Computed values

compound  space group  system  method  remark  result  measured
K4TeO5  P-1  -  r2SCAN, without spin-orbit coupling, over all directions  -  effective mass of electrons 0.50 m₀  -
Ni3O4  Cmmm  -  r2SCAN+U  -  thermal-conductivity-weighted median phonon mean free path Λ_50 at 300 K (Boltzmann transport, r2SCAN with Hubbard U) 59.2 nm; four-phonon contribution to the total scattering rate of heat-carrying phonons at 300 K (BTE, r2SCAN+U) 3.5 %; enhancement of lattice thermal conductivity by isotopic purification at 300 K (r2SCAN+U) 4.0 %  -
lutetium sesquioxide  Immm  -  PBE0  -  calculated minimum direct band gap 4.83 eV; density ρ 8.27 g/cm³  Lu2O3 (Ia-3): band gap 5.5 eV (optical edge), density 9.41 g/cm³
FeBe15O16  Cm  -  r2SCAN+U  -  formation energy from the elements -2.89 eV per atom  -
Sn4O2IBrF2  Pmna  -  MS2  -  density ρ 5.87 g/cm³  -
Cs7B12H12  R-3m  -  r2SCAN  the magnetic order is undecided  total magnetic moment per atom 0.02 Bohr magnetons per atom  -
Ti2PoO6  C2/m  -  r2SCANh  -  volume 12.3 A^3/atom  -
Bi4SeS2  R-3m  -  r2SCAN+rVV10  -  volume 29.1 A^3/atom  -
ScAsSe  P4/nmm  -  PBEsol  -  total magnetic moment per atom 0.00 Bohr magnetons per atom  -
MgYBa2Sb3  P63/mmc  temperature: 600, bands: hse06, carriers: electrons, doping: 19  strained cells' levels (r2SCAN, without spin-orbit coupling)  -  electron deformation potential 3.0 eV  -
Sc2Mo7C9  P-6m2  spin-orbit: if heavy  phonons alone in r2SCAN, at 300 K  -  resistivity due to electron-phonon scattering at 300 K 45.74 μΩ cm; electron MFP at 300 K (r²SCAN, incl. SOC correction if any) 4.6 nm  -
Cu2Nb3Ti2  I4/mmm  -  r2SCAN  -  B_0 154 GPa  -
RuNbSi  P-62m  -  r2SCAN  -  volume 14.7 A^3/atom  -
Ba4Si4C3  P21  -  HSE06  -  calculated electronic band gap 1.09 eV  -
Pd4CuO5  Ama2  temperature: 300  Boltzmann equation in PET-MAD, on a structure that the potential relaxed and DFT didn't  -  off-diagonal fraction κ_OD/κ_L at 300 K (phonon Boltzmann transport, MLFF) 2.05 %; four-phonon scattering fraction for heat-carrying phonons at 300 K (BTE, MLIP) 7.9 %; MFP below which phonons contribute 50% of κ_lat at 300 K (ML potential, BTE) 99.8 nm; κ_L along a at 300 K (MLIP, BTE) 36.54 W/mK; κ_ph,b (300 K, MLIP + BTE) 30.09 W/mK; phonon thermal conductivity along the c axis at 300 K from the BTE with an ML potential 33.76 W/mK  -
Bi2SiTe4  R-3m  -  HSE06+D3  -  volume 29.6 A^3/atom  -
β-plumbic oxide  P42/mnm  -  HSE06  -  total magnetic moment per atom 0.00 Bohr magnetons per atom  -
Ni2NaKO4  P1  -  r2SCAN+U  -  calculated minimum direct band gap 1.46 eV  -
Fe2BiLaO6  R3  -  r2SCAN+U  -  lowest optical phonon frequency at Γ 86 cm^-1  -
Ag4CaBa  P6/mmm  spin-orbit: if heavy  linear response in r2SCAN  -  electron-phonon coupling constant λ 0.22  -
NbHfN3  R-3  -  HSE06+D3  -  total magnetic moment per atom 0.00 Bohr magnetons per atom  -
Mo2BiLu3O12  P2/c  -  r2SCAN+U  -  formation energy from the elements -2.77 eV per atom  -
marcasite-type ruthenium diarsenide(001)  Pnnm  -  r2SCAN  -  surface energy per unit area 1.56 J m⁻²  -
Ga2SrGe2As2  R-3m  -  r2SCAN+rVV10  -  formation energy from the elements -0.56 eV per atom  -